Compound, Space group, Case, Method, Remark, Result, experimental value
orthorhombic BaMg₅Hg₂, "Immm, #71", -, MACE-MPA-0 (machine-learned potential), -, bulk modulus 33 GPa, -
trigonal Ca₃Al₃Sn₂VO₁₄, "P321, #150", -, DFT (PBEsol), -, onset of strong absorption (10 per μm) 2.308 eV; reflectance at 589 nm 19.14 %; refractive index at 589 nm 2.550; extinction coefficient at 589 nm 0.109; refractive index at 193 nm 1.888; extinction coefficient at 193 nm 0.826, -
RbCaVI2Cl4, C2, spins ferromagnetic, mBEEF, -, net magnetic moment 0.22 μB/atom, -
tetragonal Ni₂CuGa, "P4/mmm, #123", -, r2SCAN meta-GGA, -, density 9.197 g/cm³; mean distance to the nearest neighbour 2.487 Å; lattice constant a 3.673 Å; lattice constant c 3.355 Å; mean distance from the Ni site to its 12 nearest neighbours 2.524 Å, -
monoclinic Sn₂Hg₂SeTe₃, "C2/m, #12", -, PET-MAD-S 1.6 (machine-learned potential), -, bulk modulus 44 GPa, -
CsCl-type FeSi, -, +1% biaxial strain in the (111) plane, r2SCAN meta-GGA, -, "energy relative to the unstrained cell 2.473 meV/atom; mean in-plane stress, positive in tension 3.858 GPa", -
trigonal HfTe₂, "P-3m1, #164", -, optB88-vdW, -, volume 31.7 Å³/atom, -
rhombohedral Bi₂Te₃, -, -, HSE06+D3, -, mean electron effective mass 0.12 m_e, "electron mass 0.58 m_e (tetradymite, density-of-states)"
orthorhombic Li₂InNiF₈, "Cmmm, #65", at 3 GPa, DFT (PBEsol), -, net magnetic moment 0.08 μB/atom, -
orthorhombic Ag₂ScInS₄, "P222₁, #17", -, r2SCAN meta-GGA, -, volume 24.4 Å³/atom, -
trigonal Hf₆PbAs₂, "P3, #143", -, MACE-MPA-0 (machine-learned potential), -, lowest optical phonon at the zone centre (negative if imaginary) 49.58 cm⁻¹, -
rhombohedral Hf₂Zr₂TiS₁₀, "R3m, #160", -, MACE-MPA-0 (machine-learned potential), -, bulk modulus 90 GPa, -
Li2O, Pnma, at 4 GPa, HSE06 hybrid DFT, -, volume 7.2 Å³/atom, Li2O (Fm-3m) at ambient pressure: volume 8.26 Å³/atom (diffraction)
orthorhombic C₄H₁₂Si, "Pnma, #62", at 8 GPa, rVV10, -, hole mass (harmonic mean over directions) 1.342 m_e, -
Bi6O8Se, R-3, -, r2SCAN meta-GGA, -, density 8.320 g/cm³; mean distance to the nearest neighbour 2.196 Å; lattice constant a 6.888 Å; lattice constant c 21.29 Å; mean distance from the Se site to its 12 nearest neighbours 3.275 Å, -
AsTe2, R-3m, -, OFR2, doubtful: it includes the strain energy of another functional's geometry, formation energy 0.08 eV/atom, -